DFT results

| Crystal | Space group | System | Functional | Remark | Result | expt. |
|---|---|---|---|---|---|---|
| Au₅Ti₃ | P4/mmm, tetragonal | - | AM05 | doubtful: it includes the strain energy of another functional's geometry | E_f -0.42 eV/atom | - |
| Hg₂Cd₂SSe₃ | R3m, rhombohedral | substitutional P impurity at the Se site (PSe) (next to 3 Cd and 1 Hg), site fraction 1/12 | optB88-vdW | - | computed energy of the lowest unoccupied state relative to the highest occupied state 0.000 eV | - |
| Ru₄Ca₄BC₃ | I4mm, tetragonal | - | DFT-LDA | doubtful: it includes the strain energy of another functional's geometry | enthalpy of mixing ΔH_mix from the P4/nmm end members CaRuB and CaRuC -11.14 meV/atom | - |
| Cu₄Ni₄Rh | I4/mmm, tetragonal | (001)-oriented surface, 3.5 Å thick film | DFT (PBEsol) | - | magnetic moment 0.42 Bohr magnetons per atom | - |
| Ti₅HfC₃N₃ | P4mm, tetragonal | neutral C-on-N antisite defect (CN) (site 3 of 3), periodic cell with 48 atoms | v2-sregTM | - | N(E) within ~0.4 eV of EF 0.298 states/eV per atom | - |
| TiS₃ | P2₁/m, monoclinic | substitutional Co impurity at the Ti site (CoTi), site fraction 1/8 | DD-RSH-CAM | doubtful: a hybrid seldom loses a moment, so this one has probably kept a false state from its start | computed widest band gap in the vicinity of the Fermi level 1.261 eV; computed energy of the lowest unoccupied state relative to the highest occupied state 0.000 eV; total magnetic moment per cell 0.000 Bohr magnetons; max. atomic spin moment ms 0.553 Bohr magnetons | undoped TiS3 (P21/m): optical gap 1.0 eV (rounded literature value) |
| SnZnCa | Pnma, orthorhombic | (001)-oriented surface, 4.0 Å thick film | HSE06 hybrid DFT | - | E_vac − E_CBM 2.22 eV | - |
| MoYN₃ | P2₁/m, monoclinic | (010)-oriented surface, 3.6 Å thick film | PET-OMat-S (machine-learned potential) | - | surface energy γ 0.93 J/m^2 | - |
| Ga₅Ta₆ | P6₃/mmc, hexagonal | neutral Ga vacancy (VGa) (next to 8 Ta), 44-atom simulation cell, Ta-rich chemical potentials | DFT (PBEsol) | - | ΔEf 2.52 eV | - |
| Pt₂ScSi₂ | P4/nmm, tetragonal | (100)-oriented surface, 5.8 Å thick film | HSE06 hybrid DFT | - | work function Φ 4.61 eV | - |
| Pd₂FeO₆ | - | neutral Fe vacancy (VFe) in a sheet, 36-atom cell, μi = μi(pure element) | r2SCAN meta-GGA | - | ΔEf 6.41 eV | - |
| Ba₂F₅ | Ibam, orthorhombic | substitutional Cl impurity at the F site (ClF) (site 2 of 3), 10% Cl doping | HSE06 hybrid DFT | - | N(E) within ~0.4 eV of EF 0.214 states/eV per atom | - |
| Mo₂TiSe₆ | P3m1, trigonal | substitutional As impurity at the Se site (AsSe) (site 6 of 6), site fraction 1/24 | optB88-vdW | doubtful: it includes the strain energy of another functional's geometry | substitution energy E_sub 1.38 eV | - |
| LiNaTe | P6̄2m, hexagonal | substitutional Bi impurity at the Te site (BiTe) (next to 6 Li and 3 Na), 5.56% Bi doping | r2SCAN+D4 | - | computed widest band gap in the vicinity of the Fermi level 2.525 eV; computed energy of the lowest unoccupied state relative to the highest occupied state 0.000 eV | - |
| MoW₂ZrN₂ | P4mm, tetragonal | - | DFT (PBEsol) | - | N(E) within ~0.2 eV of EF 0.666 states/eV per atom | - |
| SrSn4 | C2/c | - | r2SCAN meta-GGA | - | unit cell dimension a 4.660 Å; b lattice parameter 17.46 Å; unit cell dimension c 7.126 Å | - |
| Hg₂SeTe | I4̄2d, tetragonal | (110)-oriented surface, 9.0 Å thick film | WC | - | computed electronic band gap 0.90 eV | - |
| HfPtCuIn | F-43m | (110) surface, 9.1 Å film | DFT-LDA | doubtful | N(E) within ~0.2 eV of EF 0.571 states/eV per atom | - |
| Pb₇S₂Te₅ | P1̄, triclinic | substitutional Sb impurity at the Pb site (SbPb) (next to 6 Te), site fraction 1/14 | HSE06 hybrid DFT | doubtful | substitution energy E_sub 1.48 eV | - |
| CoAg3Ti4 | C222 | - | DFT (PBEsol) | - | mass per unit volume 7.699 g/cm³; avg. NN distance rNN 2.703 Å; unit cell dimension a 5.498 Å; b lattice parameter 7.952 Å; unit cell dimension c 5.664 Å; mean separation ⟨d⟩ between titanium and its 12 closest neighbors 2.815 Å | - |
| V₂TiZrN₄ | R3m, rhombohedral | substitutional O impurity at the N site (O_N) (site 4 of 8), 12.5% O doping | DFT (PBEsol) | - | N(E) within ~0.4 eV of EF 0.607 states/eV per atom | - |
| Pb5Sn3S4Se4 | Pmm2 | Al substituting for Sn (site 3 of 3), 1 in 6 | r2SCAN+rVV10+SOC | doubtful: it includes the strain energy of another functional's geometry | substitution energy E_sub 0.03 eV | - |
| Al₄AsSb₃ | I4̄2m, tetragonal | substitutional Zn impurity at the Al site (ZnAl) (site 1 of 2), site fraction 1/16 | DFT (PBEsol) | - | computed widest band gap in the vicinity of the Fermi level 0.833 eV; computed energy of the lowest unoccupied state relative to the highest occupied state 0.000 eV | - |
| Ni₇Pt₂Co₂ | C2/m, monoclinic | - | DFT (PBEsol) | - | N(E) within ~0.4 eV of EF 1.339 states/eV per atom; spin polarisation near the Fermi level -52.84 %; arithmetic mean of the Voigt and Reuss shear moduli 102.9 GPa; Hill-averaged Young's modulus 270.1 GPa; max. atomic spin moment ms 1.788 Bohr magnetons; Poisson's ratio (Voigt–Reuss–Hill average) 0.312 | - |